Crystal & Space group & Case & experiment & Functional & Remark & Result \\
\hline
CS2 & Cmce & - & a = 6.344, b = 5.524, c = 8.997 Å (single crystal, 143 K, single-crystal X-ray diffraction, on the paper's own axes), density 1.554 g/cm³ & HSE06+D3 & - & cell parameter a 6.630 Å; b-axis length 5.523 Å; c 9.699 Å; mass density 1.424 g cm⁻³; average nearest-neighbour interatomic distance 1.543 Å; minimum distance from C to its nearest neighbors 1.543 Å \\
YSiO & R-3m & - & - & r²SCAN & - & orientationally averaged effective hole mass (harmonic average) 0.781 mₑ; median energy of optical excitations 4.080 eV \\
LaSeF & P63/mmc & (0001)-plane biaxial strain: -1% & unstrained LaSeF (P63/mmc): band gap 2.81 eV (powder, diffuse reflectance) & HSE06@PBE & - & computed band gap 2.82 eV \\
wurtzite CdSe & - & - & formation enthalpy -146.8 kJ/mol (α, 298.15 K, Knudsen/torsion effusion) & RPA@r²SCAN & - & E_f -0.73 eV per atom \\
Ca2MgRhO6 & R-3 & - & - & SevenNet-l3i5 (machine-learned potential) & - & mean atomic volume 11.8 Å^3/atom \\
Ga3Se2S & P3m1 & - & - & r²SCAN+D3(BJ) & - & compression modulus 36 GPa \\
C5H5NTe3 & P-1 & - & - & rVV10 & - & E_f 0.28 eV per atom \\
ordered Sn0.5Ge0.5Sc2S4 & R3m & - & - & PBEsol0 & - & computed band gap 2.20 eV \\
MgPb3TeS2Se & P1 & - & - & r²SCAN & - & orientationally averaged effective hole mass (harmonic average) 0.300 mₑ \\
ordered Ga0.75Al0.25P0.25As0.75 & P3m1 & - & - & GFN1-xTB (tight binding) & - & mean atomic volume 23.0 Å^3/atom \\
Ti3Pt4Bi4 & I-42m & (100)-plane biaxial strain: -2% & - & PBEsol & - & mean atomic volume 22.1 Å^3/atom \\
NbCu2 & P6/mmm & - & - & r²SCAN & - & mean atomic volume 13.5 Å^3/atom \\
In3Al4P4Sb3 & R3m & - & - & v2-sregTM & - & electronic density of states near the Fermi level (within about 0.4 eV) 0.110 states/eV per atom \\
ordered Mg0.25Cd0.75S0.25Se0.75 & P3m1 & (0001)-plane biaxial strain: -1.5% & - & vdW-DF3-opt1 & - & CBM effective mass 0.10 mₑ \\
Hf3Pt2NiAl3 & P-62m & uniaxial [0001] strain of +2.4%, laterally clamped & - & LDA & - & electronic density of states near the Fermi level (within about 0.2 eV) 0.335 states/eV per atom; energy relative to the unstrained structure 6.713 meV atom⁻¹; longitudinal stress in uniaxial tension (+) or compression (−) 4.895 GPa \\
Mo2S2SeTe & - & sheet, +0.8% biaxial strain in its plane & - & HSE06 & doubtful & ionisation energy 6.11 eV \\
ZrPtSi & Pnma & -1% uniaxial strain along [001] & - & r²SCAN & - & energy relative to the unstrained structure 1.538 meV atom⁻¹; longitudinal stress in uniaxial tension (+) or compression (−) -3.056 GPa \\
ScNi2Pt2Au & Imm2 & (001)-plane biaxial strain: +0.8% & - & OFR2 & - & electronic density of states near the Fermi level (within about 0.2 eV) 0.805 states/eV per atom \\
ordered NiSCl0.5I0.5 & Pmm2 & - & - & HSE06 & - & computed band gap 0.00 eV \\
Hg2Mg4S3Se3 & P3m1 & - & - & HSE06 & - & mean atomic volume 25.5 Å^3/atom \\
Zr2MoGe2 & P4/mbm & at the lattice parameters of Zr2MoSi2 & - & r²SCAN & - & average nearest-neighbour interatomic distance 2.583 Å; mean bond length between the Ge site and its 9 nearest neighbours 2.698 Å \\
MnBi2FeO6 & R-3 & - & - & LAK & - & total magnetic moment per atom 0.73 μB/atom \\
lithium niobate-type MgTiO3 & - & uniaxially strained by +0.75% along [1-100] & unstrained MgTiO3 (R-3): band gap 3.7 eV (298 K) & r²SCAN & - & computed direct band gap 4.043 eV \\
CI4 & I-42m & +0.8% uniaxial strain along [110] & - & TASK & - & computed direct band gap 1.814 eV \\